DFT results

wurtzite-derived magnesium germanium nitride by DFT-PBE → cell length a 5.550 Å, cell parameter along the b axis 6.659 Å, c-axis length 5.223 Å, calculated density 4.300 g/cm³, mean NN distance 1.929 Å, separation of the closest pair of atoms 1.870 Å [observed: a = 5.494, b = 6.611, c = 5.166 Å (wurtzite-derived orthorhombic, powder, on the paper's own axes), density = 4.41 g/cm³ (X-ray density, X-ray powder diffraction)]
tetragonal WNbSi4 (I4_1/amd, #141), (001)-oriented surface, 4.0 Å thin film by DFT-r2SCAN → calculated E_g 0.00 eV
trigonal Ga2AlSb3 (P3m1, #156), V_{Ga}^{0} (site 2 of 2), supercell size: 24 atoms, reference: pure elements by DFT-PBE (remark: doubtful: it includes the strain energy of another functional's geometry) → formation energy 1.56 eV
orthorhombic TaMoSe4 (Pmmn, #59), two-dimensional crystal, 1 layer thick by DFT (LDA) (remark: doubtful: it includes the strain energy of another functional's geometry) → E_f -0.71 eV/atom